Computed values

LaNiZnSi (space group Cmmm); DFT-r2SCAN; cell volume per atom: 18.9 Å³ per atom
SiGe (space group P-6m2), +0.8% biaxial strain in the (0001) plane; MACE-MPA-0 (machine-learned potential); cell volume per atom: 22.1 Å³ per atom
ScSb2CoO6 (space group C2/c); PBE+U; cell volume per atom: 13.4 Å³ per atom
WMo3N4 (space group P63mc), at 5 GPa; DFT-PBEsol; cell volume per atom: 9.7 Å³ per atom
CoSb3 (space group Im-3); SevenNet-0 (machine-learned potential); cell volume per atom: 23.8 Å³ per atom; vs experiment: volume 23.05 Å³/atom (diffraction)
ZnSiO3 (space group Ibam); MACE-MPA-0 (machine-learned potential); cell volume per atom: 14.5 Å³ per atom; vs experiment: ZnSiO3 (C2/c): volume 11.05 Å³/atom (diffraction)
Ti3SiO8 (space group C2/m); PET-OMAD-S (machine-learned potential); cell volume per atom: 9.7 Å³ per atom
WReS4 (space group P-6m2); rev-vdW-DF2; cell volume per atom: 17.8 Å³ per atom
PbSnTe2 (space group Pmm2); LAK (remark: doubtful: it relaxed to a cell whose proportions differ from the given one's by over 8%); cell volume per atom: 38.3 Å³ per atom
Ni3Zn3CrO8 (space group C2/m); PBE+U; cell volume per atom: 10.3 Å³ per atom
KSrHfBiO6 (space group F-43m); MACE-MPA-0 (machine-learned potential); cell volume per atom: 14.6 Å³ per atom
RbAgI2 (space group P-3m1), at 3 GPa; PET-MAD-S 1.6 (machine-learned potential); cell volume per atom: 33.4 Å³ per atom
Ru2Ni (space group P4/nmm); DFT-r2SCAN; cell volume per atom: 12.6 Å³ per atom
TaPtGe (space group P4/nmm); DFT-PBE; cell volume per atom: 17.4 Å³ per atom
WZ AlAs; DFT-PBEsol; cell volume per atom: 22.9 Å³ per atom; vs experiment: AlAs (F-43m): volume 22.67 Å³/atom (diffraction)
CdHg2Zn2Te5 (space group Imm2), +0.75% uniaxial strain along [100]; Stillinger-Weber (force field); cell volume per atom: 31.6 Å³ per atom
Mg2ZnO3 (space group P-3m1), +1% biaxial strain in the (11-20) plane; rigid-ion Morse (force field); cell volume per atom: 9.5 Å³ per atom
AgPd2Au (space group Cmmm); DFT (LDA); cell volume per atom: 15.4 Å³ per atom
Ru (space group Fm-3m); DFT (LDA); cell volume per atom: 13.1 Å³ per atom; vs experiment: Ru (P63/mmc): volume 13.55 Å³/atom (diffraction)
InGaAlP3 (space group P3m1), +1% biaxial strain in the (0001) plane; GFN1-xTB (tight binding); cell volume per atom: 23.5 Å³ per atom
hcp Ag; PBE+D3(BJ); cell volume per atom: 16.9 Å³ per atom; vs experiment: volume 17.81 Å³/atom (diffraction)
SnCdO2 (space group Cm); rev-vdW-DF2; cell volume per atom: 15.6 Å³ per atom
Hg2Zn2S3Se (space group P3m1); LAK; cell volume per atom: 24.7 Å³ per atom
Ho3Co6In5 (space group Immm); DFT-PBE; cell volume per atom: 18.5 Å³ per atom
Fe3Co6InAl2 (space group Immm), -3.6% biaxial strain in the (001) plane; DFT-PBEsol; cell volume per atom: 11.1 Å³ per atom
ZnSiN2 (space group P3m1); PBE+D3(BJ); cell volume per atom: 10.5 Å³ per atom
Zr6CoAl2 (space group P-62m); DFT-PBEsol; cell volume per atom: 19.5 Å³ per atom
hcp Sn (space group P63/mmc); rev-vdW-DF2; cell volume per atom: 29.3 Å³ per atom; vs experiment: Sn (I41/amd): volume 27.06 Å³/atom (298 K, diffraction)
InAl7N8 (space group Cm); PET-OMAD-S (machine-learned potential); cell volume per atom: 11.0 Å³ per atom
4H-Ge, +2.25% biaxial strain in the (10-10) plane; MACE-MPA-0 (machine-learned potential); cell volume per atom: 24.3 Å³ per atom; vs experiment: unstrained Ge (Fd-3m): volume 22.64 Å³/atom (298 K, diffraction)
Ge3Si (space group P6_3mc); revTPSS; cell volume per atom: 22.3 Å³ per atom
SrRuO3 (space group I4/mcm), -2.4% uniaxial strain along [100]; DFT-PBEsol; cell volume per atom: 11.8 Å³ per atom; vs experiment: unstrained SrRuO3 (Pnma): volume 12.08 Å³/atom (diffraction)